Calculations on delta-Al$_{3}$Pd$_{2}$ ((11$\bar{2}$0)-plane biaxial strain: +1%) with HSE06 hybrid DFT yield a computed band gap of 0.0 eV.
With HSE06 hybrid DFT, we obtain for B$_{2}$BaCPt$_{2}$ (I4/mmm) a computed band gap of 0.0 eV.
Calculations on GeSi$_{3}$W$_{2}$ (Amm2) with r2SCAN meta-GGA yield a V/N of 14 Å^3/atom.
Calculations on lead scandium niobate (Pb$_{2}$ScNbO$_{6}$) (R$\bar{3}$) with SevenNet-l3i5 (machine-learned potential) yield a lowest zone-center optical phonon frequency (negative if imaginary) of -81.08 cm⁻¹.
With PET-MAD-S 1.6+D3(BJ) (machine-learned potential), we obtain for La2YAlO6 (R-3) a VRH shear modulus G of 43.98 GPa, a Hill-averaged Young's modulus of 120.3 GPa, a c$_{11}$ of 266.7 GPa, a c$_{12}$ of 118.7 GPa, a c$_{13}$ of 87.24 GPa and a c$_{33}$ of 244.8 GPa.
With N12, we obtain for La3FeSb (P4mm) a computed band gap of 0.0 eV.
Calculations on Hf$_{2}$RhZr (P4/mmm) (+1.6% uniaxial deformation along [110]) with DFT (PBEsol) yield a V/N of 19 Å^3/atom.
With PET-OMAD-S (machine-learned potential), we obtain for Cd$_{3}$SnTe$_{4}$ (I$\bar{4}$2m) (keeping the Zn$_{3}$SnTe$_{4}$ lattice) a lowest zone-center optical phonon frequency (negative if imaginary) of -42.46 cm⁻¹.
Calculations on AsAuPb (R3m) with HLE16 (remark: doubtful) yield a one-third of the trace of the high-frequency dielectric tensor of 12.92 and a directionally averaged long-wavelength refractive index of 3.595.
With HSE06 hybrid DFT, we obtain for GeHfIrLi (F$\bar{4}$3m) ([001]–[110] shear strain: +4.5%) a computed band gap of 1.8 eV.
Calculations on CuHf$_{2}$Ru (Fm$\bar{3}$m) with PET-OMAD-S (machine-learned potential) (remark: without LO-TO splitting) yield a top zone-centre optical mode of 156 cm⁻¹.
Calculations on Co$_{3}$Cu (P4/mmm) with SevenNet-l3i5 (machine-learned potential) yield a c$_{44}$ of 107.8 GPa, an isotropic Poisson ratio (VRH) of 0.332, a longitudinal wave velocity of the polycrystalline aggregate of 5.125 km s⁻¹, an aggregate shear-wave velocity V$_{S}$ of 2.572 km s⁻¹ and a Debye temperature from elastic constants of 385.5 K.
Calculations on Au$_{2}$BaMgZn$_{2}$ (C2/m) with vdW-DF-cx yield a density of states N(E) averaged over approximately E$_{F}$ ± 0.4 eV of 0.451 states/eV per atom.
With HSE06 hybrid DFT, we obtain for CTiV (P$\bar{3}$m1) ((4+4) SL) a computed band gap of 0.0 eV.
With HSE03, we obtain for CuSn (P6/mmm) a V/N of 20 Å^3/atom. As measured, CuSn (P63/mmc) has a volume of 19.33 Å³/atom (diffraction).
Calculations on AgCsLi$_{2}$S$_{4}$Sn$_{2}$ (Cm) with r2SCAN meta-GGA (remark: doubtful) yield a hole eff. mass (directional harmonic avg.) of 1.570 m0.
With rVV10, we obtain for GeIn$_{2}$S$_{2}$Te$_{2}$ (R3m) a formation energy per atom of -0.4 eV per atom.
With DFT (PBEsol), we obtain for CuV$_{3}$ (Cmmm) an incompressibility of 188 GPa.
Calculations on AsCu$_{3}$K$_{2}$PRb (R3m) with r2SCAN meta-GGA yield a hole eff. mass (directional harmonic avg.) of 0.858 m0, a highest Γ-point phonon frequency of the simulation cell of 360.2 cm⁻¹ and a ΔH$_{mix}$ relative to RbK$_{2}$Cu$_{3}$As$_{2}$ (R$\bar{3}$m) and RbK$_{2}$Cu$_{3}$P$_{2}$ (R$\bar{3}$m) of 0.192 meV atom⁻¹.
Calculations on Cd6Se2Te3S (C2) with optB86b-vdW (remark: doubtful: it includes the strain energy of another functional's geometry) yield a formation energy per atom of -0.4 eV per atom.
Calculations on SiTiZn$_{2}$ (P4/mmm) with SOGGA yield a c$_{13}$ of 81.45 GPa, a c$_{33}$ of 226.2 GPa, a c$_{44}$ of 93.94 GPa, an isotropic Poisson ratio (VRH) of 0.237, a longitudinal wave velocity of the polycrystalline aggregate of 6.324 km s⁻¹ and an aggregate shear-wave velocity V$_{S}$ of 3.713 km s⁻¹.
Calculations on AuMnS$_{2}$ (R$\bar{3}$m) with r2SCAN meta-GGA (remark: doubtful: it relaxed to a cell whose proportions differ from the given one's by over 8%) yield a density of states N(E) averaged over approximately E$_{F}$ ± 0.2 eV of 0.353 states/eV per atom, an average Fermi velocity of 3.117 10⁵ m/s, a near-E$_{F}$ spin polarization of 100 %, a VRH shear modulus G of 13.76 GPa, a Hill-averaged Young's modulus of 38.80 GPa and a c$_{11}$ of 76.63 GPa.
With SOGGA, we obtain for YNbO4 (P2/c) a one-third of the trace of the high-frequency dielectric tensor of 4.975 and a directionally averaged long-wavelength refractive index of 2.230.
Calculations on magnesium telluride (MgTe) (R$\bar{3}$m) (+2% uniaxial deformation along [11$\bar{2}$0]) with rVV10 yield a lowest zone-center optical phonon frequency (negative if imaginary) of 57.36 cm⁻¹.